Simulation summary

At the HSE06 level, a (100)-oriented surface of Na1 Ni1 O2 (Pmmn, No. 59) (4.2 Å film) shows a calculated band gap of 1.54 eV.
At the HSE06 level, In-site Pd (PdIn) in inverse perovskite Sc$_{3}$InN (14.3% Pd) shows a density of states within about 0.4 eV of the Fermi level of 0.319 states/eV per atom.
According to GW (G0W0 from HSE06), Au2 Ca1 P2 Sr3 (Cm, No. 8) has a calculated band gap of 1.18 eV.
According to r2SCAN, Co1 V1 (Pm-3m, No. 221) has a density of states within about 0.4 eV of the Fermi level of 0.675 states/eV per atom, a spin polarisation near the Fermi level of 71.05 % and a largest spin moment on one atom of 1.548 μB.
According to SG4, the (110) surface of Ti2GeO6 (C2/c) (7.7 Å film) has an ionization energy of 7.85 eV.
At the HSE06 level, Ba2 Cu1 O8 P2 (C2/m, No. 12) (remark: not the ground state) shows a lattice constant a of 12.19 Å, a lattice constant b of 5.146 Å, a lattice constant c of 6.929 Å, a density of 4.190 g/cm³, a mean distance to the nearest neighbour of 1.735 Å and a β of the conventional cell of 105.5 °. In the lab, it shows a = 12.138, b = 5.123, c = 6.868 Å (monoclinic, powder X-ray diffraction, on the paper's own axes).
At the PBEsol level, the (11-20) surface of Co2AgAl (P-6m2) (5.3 Å film) shows a density of states within about 0.2 eV of the Fermi level of 1.105 states/eV per atom, a spin polarisation near the Fermi level of -60.06 % and a largest spin moment on one atom of 1.479 μB.
According to PBEsol, a neutral As-on-Ga antisite defect (AsGa) (site 1 of 4) in As2 Ga3 N1 (Pmm2, No. 25) (24-atom cell) has a calculated gap between filled and empty levels of 0.000 eV.
At the optB88-vdW level, a (010)-oriented surface of Nb1 Rb1 S3 (Cmc2$_{1}$, No. 36) (6.1 Å film) shows a calculated band gap of 0.19 eV.
According to HSE06, the (11-20) surface of MgZn2P2 (P-3m1) (7.8 Å film) has a mean distance to the nearest neighbour of 2.437 Å, a distance between the film's outermost nuclei of 6.171 Å and a shortest distance between two atoms of 2.372 Å.
According to MACE-MPA-0 (machine-learned potential), Pt6 Rh2 Ru1 (C2/m, No. 12) has a volume of 15.1 Å³/atom.
According to rVV10, Sn-site Hf (HfSn) in S2 Se2 Sn1 Zr1 (P-3m1, No. 164) (1 in 4) has a calculated gap between filled and empty levels of 0.000 eV.